compound	symmetry	case	method	result	measured
La3Th	I4/mmm	-	r2SCAN+rVV10	volume per atom 34.0 A^3/atom	-
Nb2BS	P63/mmc	-	r2SCAN	minimum over directions of the r2SCAN phonon-limited resistivity ρ at 300 K 17.31 μΩ·cm; resistivity anisotropy ρ_max/ρ_min (r2SCAN) 1.43; electrical resistivity due to phonon scattering at 77 K, calculated with Ziman's formula and the r2SCAN functional 2.08 μΩ·cm; temperature coefficient of the phonon-limited resistivity at 300 K 0.40 % per K; Drude momentum relaxation time at T = 300 K calculated with r²SCAN 10.4 fs; r2SCAN plasma frequency 4.95 eV	-
tetragonal intermetallic CaAu2	I4/mmm, #139	-	PBE	net magnetic moment μ 0.00 μB per atom	-
BeP2O6	Cc	-	r2SCAN+rVV10	lowest optical phonon frequency ω_opt(Γ) 61 cm^-1; highest phonon frequency at Γ with the non-analytical term correction 1359 cm^-1	-
tetragonal intermetallic BaSrSn	P4/nmm, #129	-	r2SCAN+rVV10	electron effective mass for density of states calculations 0.20 m0; effective electron mass mn* in the direction of lowest mass 0.10 m0; electron effective mass in the heaviest direction 1.22 m0; energy separation to the next conduction band at the CBM 0.36 eV; valence-band DOS effective mass 0.86 m0; effective hole mass mh* along the direction of smallest mass 0.33 m0	-
hexagonal zirconium niobium boride ZrNbB4	P6/mmm, #191	-	PBEsol	electron-phonon resistivity at 300 K along the direction of highest conductivity 5.47 μΩ·cm; resistivity anisotropy ρ_max/ρ_min 1.26; resistivity of a square wire of width 8 nm at 300 K 15.8 μΩ·cm	-
LaAc2Bi3Te2	I4/mmm	-	PBEsol	ρ_calc 8.83 g cm⁻³; N(EF) 0.26 per eV per atom	-
monoclinic Rb2MoO4	-	-	r2SCAN	volume per atom 20.2 A^3/atom	volume 20.24 Å³/atom (diffraction)
orthorhombic sodium barium boride Na23Ba6B30	Pmmm, #47	-	r2SCAN	net magnetic moment μ 0.00 μB per atom	-
YRh3C	Pm-3m	-	PBEsol	resistivity anisotropy ρ_max/ρ_min 1.00; electron-phonon resistivity at 300 K along the direction of highest conductivity 23.62 μΩ·cm; resistivity of a square wire of width 8 nm at 300 K 174.3 μΩ·cm	-
tetragonal yttrium gallium germanide YGaGe	I41md, #109	-	r2SCAN	fraction of incident solar radiation absorbed by a flat surface 43 %; quasi-static Q_LSPR (−ε1/ε2) at 800 nm 0.00; 800 nm reflectivity 57 %; visible light transmission (VLT) at 10 nm film thickness 25 %; polarization-dependent reflectance difference (800 nm) 3 points	-
hexagonal CaB3C4N	P-6m2, #187	-	a calculation of effective masses (r2SCAN on HSE06's structure, without spin-orbit coupling)	mean hole effective mass mh* 0.49 m0; electron effective mass for density of states calculations 0.62 m0; effective electron mass mn* in the direction of lowest mass 0.40 m0; electron effective mass in the heaviest direction 0.78 m0; energy separation to the next conduction band at the CBM 1.50 eV; valence-band DOS effective mass 1.20 m0	-
Rb2NbO3(OH)	P1	-	r2SCAN	computed bandgap 4.15 eV	-
monoclinic Nb3SbS6	Cm, #8	temperature: 300	Boltzmann equation in PET-MAD, on a structure that the potential relaxed and DFT didn't	coherence (tunnelling) conductivity normalised to total κL at 300 K (BTE, MLIP force constants) 2 %; 4-phonon scattering normalised by total scattering for heat-transporting modes at 300 K (phonon Boltzmann equation, MLFF) 10 %; phonon MFP at 50% of cumulative κL at 300 K from the Boltzmann transport equation with an MLIP 37.1 nm	-
vacancy-ordered double perovskite Cs2PdBr6	Fm-3m, #225	gap: HSE06, wavelength: 589, thickness: 500	an independent-particle absorption spectrum (r2SCAN, shifted to HSE06's gap)	computed energy of the absorption threshold above the fundamental gap 0.53 eV; variation of the optical absorption onset with polarisation 0.00 eV; optical absorption coefficient α at 589 nm 0.13 per μm; maximum theoretical power conversion efficiency (PCE) of a solar absorber layer 500 nm thick 13.9 %	-
triclinic Mg5ScAl7Si5N18	P1, #1	-	r2SCAN	maximum thickness-shear electromechanical coupling coefficient k² 10.0 %; maximum e31,f 1.38 C m⁻²; maximum piezoelectric energy-harvesting FOM (e31,f)²/(ε_0ε_r) 18.1 GPa	-
hexagonal calcium europium tin chloride CaEuSnCl6	P-6, #174	-	r2SCAN+rVV10, calibrated	δIS(¹¹⁹Sn) 4.43 mm/s	-
tetragonal lithium boride LiB3	I4/mcm, #140	-	r2SCAN	volume per atom 9.3 A^3/atom	-
Ni(CN)2	Fmm2	-	r2SCAN	formation energy per atom 0.29 eV/atom	Ni(CN)2 (phase not stated): formation enthalpy 30.5 kcal/mol (298 K, precipitated)
hexagonal La4In4TeI	P-6m2, #187	-	r2SCAN+rVV10	volume per atom 32.0 A^3/atom	-
tetragonal lithium calcium copper antimonide LiCa2CuSb4	P-4m2, #115	wavelength: 633, thickness: 10	PBEsol, for the best-conducting or the mean polarisation	lowest plasmon energy for the most conductive or the average polarisation 2.49 eV	-
hexagonal intermetallic LaZnPb	P63/mmc, #194	-	r2SCAN	degree of current spin polarization (negative when minority-spin dominated) 0.0 %; smallest principal plasma frequency 0.83 eV; largest principal plasma frequency 1.13 eV; ρ0λ 173.5 10⁻¹⁶ Ω m²; minimum ρλ over the transport axes 153.9 10⁻¹⁶ Ω m²; ρλ figure of merit along the least favorable axis 232.7 10⁻¹⁶ Ω m²	-
cubic intermetallic BaPtSn3	Pm-3m, #221	-	r2SCAN, from the optical spectrum	ħω_p (Drude) 4.55 eV	-
trigonal BiSbTe2	P3m1, #156	-	r2SCAN	volume per atom 35.0 A^3/atom	-